{"compound": "gadolinium gallium garnet (GGG)", "method": "rVV10", "isotropic shear modulus [GPa]": 76.0, "isotropic Young's modulus [GPa]": 196, "isotropic Poisson's ratio": 0.288, "elastic constant C11 [GPa]": 251, "elastic constant C12 [GPa]": 106, "elastic constant C13 [GPa]": 106, "lab value": "shear modulus 88.3 GPa (garnet, 298 K, Hill average of single-crystal stiffnesses), Young's modulus 225 GPa (garnet, single crystal, average from measured elastic constants, Brillouin scattering), Poisson's ratio 0.28 (garnet, single crystal), C11 285.9 GPa (garnet, single crystal, 293 K), C12 116.01 GPa (garnet, single crystal, 293 K)"}
{"compound": "cubic gallium monoarsenide", "method": "r2SCAN0", "isotropic shear modulus [GPa]": 52.1, "isotropic Young's modulus [GPa]": 128, "isotropic Poisson's ratio": 0.230, "elastic constant C11 [GPa]": 128, "elastic constant C12 [GPa]": 54.8, "elastic constant C13 [GPa]": 54.8, "lab value": "shear modulus 47 GPa (polycrystal, 298 K), Young's modulus 117 GPa, Poisson's ratio 0.29 (sphalerite), C11 119 GPa (300 K), C12 53.4 GPa (cubic, 298 K)"}
{"compound": "alpha-elemental tin", "space_group": "Fd-3m, no. 227", "method": "BLYP", "isotropic shear modulus [GPa]": 18.3, "isotropic Young's modulus [GPa]": 45.1, "isotropic Poisson's ratio": 0.234, "elastic constant C11 [GPa]": 45.8, "elastic constant C12 [GPa]": 19.6, "elastic constant C13 [GPa]": 19.6, "lab value": "C11 69 GPa (cubic, single crystal), C12 29.3 GPa (semiconducting form); Sn (I41/amd): Young's modulus 44.3 GPa (tensile), Poisson's ratio 0.34 (298 K); Sn (β (tetragonal), I41/amd): shear modulus 20.6 GPa"}
{"compound": "perovskite potassium trifluoromagnesate", "space_group": "Pm-3m, no. 221", "method": "SCAN", "isotropic shear modulus [GPa]": 54.9, "isotropic Young's modulus [GPa]": 135, "isotropic Poisson's ratio": 0.230, "elastic constant C11 [GPa]": 163, "elastic constant C12 [GPa]": 43.6, "elastic constant C13 [GPa]": 43.6, "lab value": "shear modulus 48.86 GPa (cubic perovskite, 298 K, Hill average of single-crystal elastic constants, ultrasonic pulse), Poisson's ratio 0.233 (cubic perovskite, 293 K, Hill average of single-crystal elastic constants, ultrasonic pulse), C11 138 GPa, C12 44.1 GPa (298 K, ultrasonic pulse superposition)"}
{"compound": "MgO", "space_group": "Fm-3m", "method": "AM05", "isotropic shear modulus [GPa]": 123, "isotropic Young's modulus [GPa]": 292, "isotropic Poisson's ratio": 0.184, "elastic constant C11 [GPa]": 284, "elastic constant C12 [GPa]": 89.0, "elastic constant C13 [GPa]": 89.0, "lab value": "shear modulus 132 GPa (298 K), Young's modulus 305 GPa (polycrystal, fully dense), Poisson's ratio 0.18 (cubic), C11 289 GPa (single crystal, 293 K), C12 95.1 GPa (293 K)"}
{"compound": "zirconium tin carbide MAX phase", "method": "r²SCAN", "isotropic shear modulus [GPa]": 87.8, "isotropic Young's modulus [GPa]": 217, "isotropic Poisson's ratio": 0.237, "elastic constant C11 [GPa]": 242, "elastic constant C12 [GPa]": 71.6, "elastic constant C13 [GPa]": 89.5, "lab value": "Young's modulus 178 GPa (211 MAX phase)"}
{"compound": "thenardite-type cadmium orthosilicate", "method": "optB88-vdW", "isotropic shear modulus [GPa]": 41.1, "isotropic Young's modulus [GPa]": 111, "isotropic Poisson's ratio": 0.346, "elastic constant C11 [GPa]": 181, "elastic constant C12 [GPa]": 65.1, "elastic constant C13 [GPa]": 128}
{"compound": "Th3P4-type trihafnium tetranitride", "method": "RPBE", "isotropic shear modulus [GPa]": 95.2, "isotropic Young's modulus [GPa]": 242, "isotropic Poisson's ratio": 0.270, "elastic constant C11 [GPa]": 327, "elastic constant C12 [GPa]": 98.8, "elastic constant C13 [GPa]": 98.8}
{"compound": "cubic rhodium triantimonide", "space_group": "Im-3, no. 204", "method": "AM05", "isotropic shear modulus [GPa]": 56.3, "isotropic Young's modulus [GPa]": 142, "isotropic Poisson's ratio": 0.262, "elastic constant C11 [GPa]": 192, "elastic constant C12 [GPa]": 53.3, "elastic constant C13 [GPa]": 53.3}
{"compound": "AlTi4N3 MAX phase", "method": "HSE06+D3", "isotropic shear modulus [GPa]": 187, "isotropic Young's modulus [GPa]": 447, "isotropic Poisson's ratio": 0.194, "elastic constant C11 [GPa]": 492, "elastic constant C12 [GPa]": 127, "elastic constant C13 [GPa]": 127, "lab value": "shear modulus 127 GPa, Young's modulus 310 GPa, Poisson's ratio 0.22 (polycrystal, 295 K, ultrasonic pulse-echo)"}
{"compound": "orthorhombic dicalcium ferrite", "space_group": "Pnma, no. 62", "method": "r2SCAN+U", "isotropic shear modulus [GPa]": 60.2, "isotropic Young's modulus [GPa]": 158, "isotropic Poisson's ratio": 0.309, "elastic constant C11 [GPa]": 211, "elastic constant C12 [GPa]": 94.5, "elastic constant C13 [GPa]": 96.1}
{"compound": "Zr2InC MAX phase", "space_group": "P63/mmc, no. 194", "method": "HSEsol", "isotropic shear modulus [GPa]": 97.4, "isotropic Young's modulus [GPa]": 236, "isotropic Poisson's ratio": 0.212, "elastic constant C11 [GPa]": 288, "elastic constant C12 [GPa]": 70.1, "elastic constant C13 [GPa]": 65.7}
{"compound": "hexagonal Bi2Ge3O9", "space_group": "P63/m, no. 176", "method": "PBE0", "isotropic shear modulus [GPa]": 32.2, "isotropic Young's modulus [GPa]": 75.7, "isotropic Poisson's ratio": 0.177, "elastic constant C11 [GPa]": 96.9, "elastic constant C12 [GPa]": 7.9, "elastic constant C13 [GPa]": 20.5}
{"compound": "V", "space_group": "Im-3m", "method": "rev-vdW-DF2", "isotropic shear modulus [GPa]": 27.6, "isotropic Young's modulus [GPa]": 78.8, "isotropic Poisson's ratio": 0.431, "elastic constant C11 [GPa]": 274, "elastic constant C12 [GPa]": 147, "elastic constant C13 [GPa]": 147, "lab value": "shear modulus 46.9 GPa (293 K), Young's modulus 130 GPa (293 K), Poisson's ratio 0.363 (bcc), C11 228 GPa (single crystal, 300 K), C12 118.7 GPa (single crystal, 298 K, adiabatic)"}
{"compound": "rhombohedral calcium subnitride", "space_group": "R-3m, no. 166", "method": "r2SCAN+D3", "isotropic shear modulus [GPa]": 16.7, "isotropic Young's modulus [GPa]": 43.7, "isotropic Poisson's ratio": 0.309, "elastic constant C11 [GPa]": 110, "elastic constant C12 [GPa]": 29.8, "elastic constant C13 [GPa]": 6.1}
{"compound": "hexagonal close-packed elemental thallium", "method": "MS2", "isotropic shear modulus [GPa]": 6.70, "isotropic Young's modulus [GPa]": 19.0, "isotropic Poisson's ratio": 0.416, "elastic constant C11 [GPa]": 43.5, "elastic constant C12 [GPa]": 35.7, "elastic constant C13 [GPa]": 30.4, "lab value": "shear modulus 5.3 GPa (single crystal, Hill average of measured single-crystal constants), Young's modulus 7.9 GPa (hcp, 298 K), Poisson's ratio 0.45 (polycrystal, 295 K), C11 40.8 GPa (hexagonal, single crystal, 298 K, adiabatic), C12 35.4 GPa (alpha, hcp, single crystal, 295 K, adiabatic), C13 29 GPa (single crystal, 300 K, ultrasonic pulse-echo)"}
{"compound": "c-diindium trioxide", "method": "r2SCAN+D3", "isotropic shear modulus [GPa]": 64.8, "isotropic Young's modulus [GPa]": 173, "isotropic Poisson's ratio": 0.333, "elastic constant C11 [GPa]": 257, "elastic constant C12 [GPa]": 131, "elastic constant C13 [GPa]": 131, "lab value": "In2O3 (phase not stated): Young's modulus 160.03 GPa (film, 298 K, crystallised by plasma bombardment at -800 V bias, on glass, 30 nm indentation depth, nanoindentation)"}
{"compound": "cubic BaTiO3", "space_group": "Pm-3m", "method": "r2SCAN+D4", "isotropic shear modulus [GPa]": 121, "isotropic Young's modulus [GPa]": 298, "isotropic Poisson's ratio": 0.229, "elastic constant C11 [GPa]": 321, "elastic constant C12 [GPa]": 114, "elastic constant C13 [GPa]": 114, "lab value": "Young's modulus 120 GPa (cubic, ceramic, above Tc), C11 214 GPa (cubic), C12 140 GPa (cubic); BaTiO3 (P4mm): Poisson's ratio 0.3 (ceramic, poled, 5.55 g/cm3); BaTiO3 (tetragonal, P4mm): shear modulus 67 GPa (293 K, polycrystal average from single-crystal data)"}
{"compound": "chalcopyrite copper gallium ditelluride", "method": "r2SCAN+D3", "isotropic shear modulus [GPa]": 28.6, "isotropic Young's modulus [GPa]": 73.7, "isotropic Poisson's ratio": 0.287, "elastic constant C11 [GPa]": 82.1, "elastic constant C12 [GPa]": 45.3, "elastic constant C13 [GPa]": 45.4, "lab value": "Young's modulus 60.4 GPa (chalcopyrite, ultrasound)"}
{"compound": "hauerite (manganese disulphide)", "space_group": "Pa-3, no. 205", "method": "GGA-PBEsol", "isotropic shear modulus [GPa]": 110, "isotropic Young's modulus [GPa]": 270, "isotropic Poisson's ratio": 0.224, "elastic constant C11 [GPa]": 389, "elastic constant C12 [GPa]": 50.3, "elastic constant C13 [GPa]": 50.3}
{"compound": "hcp elemental terbium", "method": "revTPSS", "isotropic shear modulus [GPa]": 25.4, "isotropic Young's modulus [GPa]": 63.1, "isotropic Poisson's ratio": 0.244, "elastic constant C11 [GPa]": 73.3, "elastic constant C12 [GPa]": 21.5, "elastic constant C13 [GPa]": 23.4, "lab value": "shear modulus 22.7 GPa, Young's modulus 55.7 GPa (300 K), Poisson's ratio 0.27 (polycrystal, 300 K), C11 67.88 GPa (α, hcp, single crystal, 300 K, adiabatic), C12 24.32 GPa (α, hcp, single crystal, 300 K, adiabatic), C13 21.8 GPa (single crystal)"}
{"compound": "tetragonal CsPb2Br5", "space_group": "I4/mcm, no. 140", "method": "BLYP", "isotropic shear modulus [GPa]": 3.41, "isotropic Young's modulus [GPa]": 8.84, "isotropic Poisson's ratio": 0.298, "elastic constant C11 [GPa]": 12.9, "elastic constant C12 [GPa]": 11.1, "elastic constant C13 [GPa]": 2.9}
{"compound": "pyrite cobalt disulphide", "method": "r2SCAN+D3", "isotropic shear modulus [GPa]": 72.1, "isotropic Young's modulus [GPa]": 181, "isotropic Poisson's ratio": 0.255, "elastic constant C11 [GPa]": 204, "elastic constant C12 [GPa]": 82.4, "elastic constant C13 [GPa]": 82.4}
{"compound": "Ta2AlC MAX phase", "space_group": "P63/mmc, no. 194", "method": "B3LYP", "isotropic shear modulus [GPa]": 107, "isotropic Young's modulus [GPa]": 270, "isotropic Poisson's ratio": 0.263, "elastic constant C11 [GPa]": 296, "elastic constant C12 [GPa]": 137, "elastic constant C13 [GPa]": 126, "lab value": "shear modulus 121 GPa (polycrystal, experiment), Young's modulus 292 GPa (211 MAX phase), Poisson's ratio 0.2 (211 MAX phase)"}
{"compound": "fluorite-type barium difluoride", "method": "rVV10", "isotropic shear modulus [GPa]": 24.6, "isotropic Young's modulus [GPa]": 65.0, "isotropic Poisson's ratio": 0.324, "elastic constant C11 [GPa]": 93.1, "elastic constant C12 [GPa]": 45.6, "elastic constant C13 [GPa]": 45.6, "lab value": "shear modulus 25.16 GPa (fluorite, single crystal, 295 K, Hill average of single-crystal constants, ultrasonic pulse), Young's modulus 66.03 GPa (surface modulus of uncoated optical substrate), Poisson's ratio 0.303 (295 K, Hill average of single-crystal elastic constants), C11 90.1 GPa (fluorite, single crystal), C12 41 GPa (293 K)"}
{"compound": "3R-silver gallate", "method": "r2SCAN+D4", "isotropic shear modulus [GPa]": 48.6, "isotropic Young's modulus [GPa]": 133, "isotropic Poisson's ratio": 0.365, "elastic constant C11 [GPa]": 267, "elastic constant C12 [GPa]": 96.4, "elastic constant C13 [GPa]": 81.8}
{"compound": "rhombohedral K2Ca(CO3)2", "space_group": "R-3m, no. 166", "method": "optB88-vdW", "isotropic shear modulus [GPa]": 23.2, "isotropic Young's modulus [GPa]": 61.0, "isotropic Poisson's ratio": 0.313, "elastic constant C11 [GPa]": 130, "elastic constant C12 [GPa]": 43.7, "elastic constant C13 [GPa]": 33.6}
{"compound": "GdFeO3-type YTiO3", "method": "r2SCAN+D3", "isotropic shear modulus [GPa]": 85.9, "isotropic Young's modulus [GPa]": 225, "isotropic Poisson's ratio": 0.311, "elastic constant C11 [GPa]": 326, "elastic constant C12 [GPa]": 155, "elastic constant C13 [GPa]": 168}
{"compound": "hcp hafnium metal", "space_group": "P63/mmc, no. 194", "method": "HSEsol", "isotropic shear modulus [GPa]": 72.7, "isotropic Young's modulus [GPa]": 180, "isotropic Poisson's ratio": 0.240, "elastic constant C11 [GPa]": 210, "elastic constant C12 [GPa]": 69.8, "elastic constant C13 [GPa]": 65.5, "lab value": "shear modulus 55.8 GPa (single crystal, Hill average of measured single-crystal constants), Young's modulus 141 GPa (97.0 wt% Hf, 2.8 wt% Zr), Poisson's ratio 0.26 (hcp), C11 181.1 GPa (single crystal, 300 K), C12 77.2 GPa (single crystal, 300 K), C13 66 GPa (experimental value quoted from Landolt-Börnstein)"}
{"compound": "wurtzite cadmium monosulfide", "space_group": "P63mc, no. 186", "method": "AM05", "isotropic shear modulus [GPa]": 18.6, "isotropic Young's modulus [GPa]": 50.3, "isotropic Poisson's ratio": 0.356, "elastic constant C11 [GPa]": 84.7, "elastic constant C12 [GPa]": 48.5, "elastic constant C13 [GPa]": 41.0, "lab value": "shear modulus 15 GPa (hexagonal, 293 K, polycrystal average from single-crystal data), Young's modulus 45 GPa, Poisson's ratio 0.38 (hexagonal, 293 K, polycrystal average from single-crystal data), C11 90.7 GPa, C12 52.08 GPa (B4 (α-ZnS type), 300 K), C13 51 GPa"}
{"compound": "cubic lutetium sesquioxide", "method": "SCAN", "isotropic shear modulus [GPa]": 75.5, "isotropic Young's modulus [GPa]": 197, "isotropic Poisson's ratio": 0.306, "elastic constant C11 [GPa]": 255, "elastic constant C12 [GPa]": 127, "elastic constant C13 [GPa]": 127, "lab value": "shear modulus 69.31 GPa (Mn2O3 type, polycrystal, 293 K, 96% dense, resonance), Young's modulus 178 GPa (ceramic), Poisson's ratio 0.287 (Mn2O3 type, polycrystal, 293 K, 96% dense, resonance)"}
{"compound": "monoclinic potassium lead chloride", "space_group": "P21/c, no. 14", "method": "BEEF-vdW", "isotropic shear modulus [GPa]": 8.97, "isotropic Young's modulus [GPa]": 22.0, "isotropic Poisson's ratio": 0.225, "elastic constant C11 [GPa]": 30.6, "elastic constant C12 [GPa]": 7.0, "elastic constant C13 [GPa]": 13.3, "lab value": "shear modulus 11 GPa (G44, approximate), Young's modulus 27 GPa (single crystal, E3, along axis 3, approximate)"}